DFT results

1. cubic AgBC4N4 [P-43m, cubic], -1.6% equibiaxial strain in (001): DFT-HSE06 volume 19 Å3/atom
2. Hf2CoSi2 [C2/m], +1.5% biaxial strain in the (001) plane: SevenNet-0 (machine-learned potential) volume 16 Å3/atom
3. Ba4Al [I4/m]: PET-OMAD-S (machine-learned potential) volume 48 Å3/atom
4. cubic AsCu3 [Pm-3m, cubic]: WC volume 13 Å3/atom; vs experiment: AsCu3 (P-3c1): volume = 13.48 Å³/atom (diffraction)
5. tetragonal PdV2Si2 [P4/mbm, tetragonal]: DFT-PBEsol volume 13 Å3/atom
6. hexagonal AuZrMg [P-62m, hexagonal]: DFT (LDA) volume 19 Å3/atom
7. tetragonal SnAuCo2 [P4/mmm, tetragonal], +1% equibiaxial strain in (100): PET-OMat-S (machine-learned potential) volume 15 Å3/atom
8. rhombohedral Ti4C3 [R-3m, rhombohedral]: DFT-PBEsol volume 11 Å3/atom